Task: estimate the r2SCAN result for cubic Mn7SrO12.
Answer: net spin moment 1.4 Bohr magnetons per atom

Task: estimate the PET-MAD-S 1.6 (machine-learned potential) result for In5GaN5Sb (space group P3m1).
Answer: elastic stiffness c11 158.2 GPa, elastic stiffness c12 75.64 GPa, elastic stiffness c13 27.90 GPa, elastic stiffness c33 66.29 GPa and elastic stiffness c44 -22.40 GPa

Task: estimate the LDA result for ZnCdO2 (space group P3m1, trigonal) (remark: doubtful: it includes the strain energy of another functional's geometry).
Answer: formation energy per atom -1.4 eV per atom

Q: What does LDA give for ScCsRb2F6 (space group I4/m, tetragonal) (remark: doubtful)?
A: The direction-averaged hole mass mh (harmonic mean) is 3.393 m0.

Q: What does MACE-MPA-0 (machine-learned potential) give for Mg10AlAs (space group Amm2) (-1.2% uniaxial strain along [010])?
A: The E_strained − E_unstrained is 0.290 meV/atom and the uniaxial stress (+ tensile, − compressive) is -0.387 GPa.

Q: What does MACE-MPA-0 (machine-learned potential) give for Sn5SrBa4O15 (space group P4/mmm, tetragonal)?
A: The atomic volume is 14 A^3/atom.

In experiments on HgTe (F-43m), the shear modulus is 14.6 GPa (290 K, Hill average from single-crystal stiffnesses) and the Young's modulus is 39.4 GPa (290 K, Hill average from single-crystal stiffnesses).
Task: estimate the PBEsol result for cinnabar mercury(II) telluride.
Answer: shear modulus (VRH average) 14.95 GPa, VRH-averaged elastic modulus E 38.75 GPa, elastic stiffness c11 48.08 GPa, elastic stiffness c12 16.47 GPa and elastic stiffness c13 25.82 GPa

Q: What does rev-vdW-DF2 give for 2H-WSSe?
A: The lowest Γ-point phonon frequency excluding acoustic modes (imaginary reported as negative) is 24.90 cm^-1.

Q: What does HSE06@PBE give for ZrGeSi2O8 (space group C2/m, monoclinic) (P = 4 GPa)?
A: The computed min. direct gap is 5.196 eV.

Q: What does PBE give for RhRu (space group R-3m, rhombohedral) ((11-20)-plane biaxial strain: -0.75%)?
A: The mean carrier speed at the Fermi energy is 5.968 10⁵ m/s, the E_strained − E_unstrained is 3.209 meV/atom and the half-trace of the in-plane stress tensor (compression negative) is -4.810 GPa.

Task: estimate the PBEsol result for ZrSiS (space group P4/nmm) (at 6 GPa).
Answer: lowest Γ-point phonon frequency excluding acoustic modes (imaginary reported as negative) 138.1 cm^-1

Task: estimate the optB86b-vdW result for HfZr2O6 (space group P-3m1) (at 4 GPa).
Answer: direction-averaged hole mass mh (harmonic mean) 0.714 m0

In experiments on unstrained TiO2 (anatase, I41/amd), the highest zone-centre phonon is 639 cm⁻¹ (powder, Raman).
Q: What does LDA give for anatase titanium(IV) oxide ((001)-plane biaxial strain: +2%) (remark: without LO-TO splitting)?
A: The ω_max(Γ) is 593 cm^-1.

Q: What does PBE give for zinc tin trioxide (space group C2/m, monoclinic)?
A: The lowest Γ-point phonon frequency excluding acoustic modes (imaginary reported as negative) is 72.79 cm^-1.

Task: estimate the LDA result for BiLaO3 (space group R3c, rhombohedral) (+2% [0001] uniaxial strain, lateral dimensions fixed).
Answer: computed bandgap energy 3.1 eV

Task: estimate the r2SCAN result for Cd5HgS5Se (space group P31m).
Answer: formation energy per atom -0.7 eV per atom